First-principles data

AuCuSn2 (space group P-3m1), (11-20) surface, 8.6 Å film
functional: DFT-PBEsol
calculated band-gap energy: 0.00 eV

trigonal ordered AlP₀.₅As₀.₅(11-20) slab (space group P3m1), 5.9 Å film
functional: HSE06@PBE
calculated band-gap energy: 1.79 eV

B2 AlRu(110) slab (space group Pm-3m), 10.6 Å film
functional: DFT-PBE
calculated band-gap energy: 0.00 eV
experimental value: bulk AlRu (Pm-3m): band gap 0 eV (metallic, no gap)

InTe (space group I4/mcm), (101) surface, 8.1 Å film
functional: HSEsol
calculated band-gap energy: 0.59 eV
experimental value: bulk InTe (tetragonal TlSe-type, I4/mcm): band gap 0.4 eV (77 K, scanning tunnelling spectroscopy)

tetragonal ordered NaBr₀.₅Cl₀.₅ (space group P4/mmm)
functional: DFT-HSE06
calculated band-gap energy: 5.90 eV

Sn4Cu3Au (space group P-3m1)
functional: DFT-PBE
calculated band-gap energy: 0.00 eV

rock-salt PbSe (space group Fm-3m)
functional: WC
calculated band-gap energy: 0.17 eV
experimental value: band gap 0.27 eV (cubic, 300 K)

LiZn, (111) slab, about 14 Å thick, with Al for the outermost Zn
functional: LDA (VWN)
calculated band-gap energy: 0.00 eV

trigonal N₆NbTa₄V (space group P3)
functional: DFT (LDA)
calculated band-gap energy: 0.00 eV

CdCl2-type CoCl2 (space group R-3m)
functional: DFT-HSE06
remark: doubtful: the differences between the cells may be largely numerical noise or rounding
calculated band-gap energy: 3.95 eV
experimental value: optical gap 3.35 eV (single crystal, charge-transfer absorption edge)

VCrAs2 (space group Pmc21), (010) surface, 18.5 Å film
functional: DFT-r2SCAN
calculated band-gap energy: 0.00 eV

AlGaN2 (space group P4/mmm)
functional: DFT-HSE06
calculated band-gap energy: 2.52 eV

orthorhombic Ga₂InP₃(010) slab (space group Imm2), 5.9 Å film
functional: HSE06@PBE
calculated band-gap energy: 0.82 eV

rhombohedral CoFe(11-20) slab (space group R-3m), 3.7 Å film
functional: DFT-PBEsol
calculated band-gap energy: 0.00 eV
experimental value: bulk CoFe (phase not stated): band gap 0 eV (metallic, no gap)

hexagonal I₂Pb (space group P6₃mc), two-dimensional structure, 3 layers
functional: HSE06@PBE
calculated band-gap energy: 2.96 eV
experimental value: bulk I2Pb (4-layer polytype, P63mc): band gap 2.56 eV (4.2 K)

orthorhombic Br₅CdHg₃I₃ (space group Pmm2)
functional: DFT (LDA)
calculated band-gap energy: 1.15 eV

trigonal ordered W₀.₅Mo₀.₅N(11-20) slab (space group P3m1), 5.8 Å film
functional: DFT-PBEsol
remark: doubtful: the gap is so narrow that the bands may be crossed or inverted
calculated band-gap energy: 0.03 eV

Nb₂SSe₂Te, two-dimensional structure
functional: r²SCAN+rVV10
calculated band-gap energy: 0.00 eV

gray tin (Sn), (110) surface, 18.8 Å film, hydrogen-capped
functional: DFT-r2SCAN
calculated band-gap energy: 0.00 eV
experimental value: bulk Sn (Fd-3m): band gap 0 eV (at an unstated temperature)

GaAlAs2 (space group Cm), (010) surface, 6.0 Å film
functional: HSE06@PBE
calculated band-gap energy: 0.82 eV

cubic CuLiPd₂(110) slab (space group Fm-3m), 4.2 Å film
functional: DFT-r2SCAN
calculated band-gap energy: 0.00 eV

AgInTe2 (space group I-42d), (110) surface, 7.0 Å film
functional: DFT-r2SCAN
calculated band-gap energy: 1.34 eV
experimental value: bulk AgInTe2 (chalcopyrite, I-42d): band gap 0.96 eV

hcp Hf (space group P63/mmc), (10-10) surface, 8.3 Å film
functional: DFT-PBE
calculated band-gap energy: 0.00 eV
experimental value: bulk Hf (hcp, P63/mmc): band gap 0 eV (a metal, no gap)

Hg3Zn3TeS2Se3 (space group P31m)
functional: PBEsol+U
remark: doubtful: the gap is so narrow that the bands may be crossed or inverted
calculated band-gap energy: 0.03 eV

orthorhombic ordered Sr₀.₅Ca₀.₅H₂(100) slab (space group Pmn2₁), 9.3 Å film
functional: PBE0@PBE
calculated band-gap energy: 4.80 eV

monoclinic ordered Bi₂S₁.₅Te₁.₅ (space group C2/m), two-dimensional structure, 1 layer
functional: DFT-HSE06
calculated band-gap energy: 0.96 eV
experimental value: bulk Bi2S1.5Te1.5 (alloy, R-3m): band gap 0.2 eV (ARPES at 10-80 K)

monoclinic Ge₂N₄Si (space group P2₁/m)
functional: DFT-r2SCAN
calculated band-gap energy: 3.47 eV

CuAlAsI (space group R3m), sheet, 1 layer
functional: PBE+D3(BJ)
calculated band-gap energy: 0.00 eV

KLaTi2O6 (space group I-42m), (100) surface, 10.9 Å film
functional: DFT-PBEsol
calculated band-gap energy: 2.43 eV

triclinic ordered In₀.₅Ga₀.₅Se (space group P1)
functional: DFT-HSE06
calculated band-gap energy: 1.38 eV

monoclinic Ag₂BaO₄Zr (space group C2/m)
functional: DFT-PBE
calculated band-gap energy: 2.06 eV

monoclinic HfO₂
functional: DFT-r2SCAN
calculated band-gap energy: 4.54 eV
experimental value: band gap 5.8 eV (monoclinic)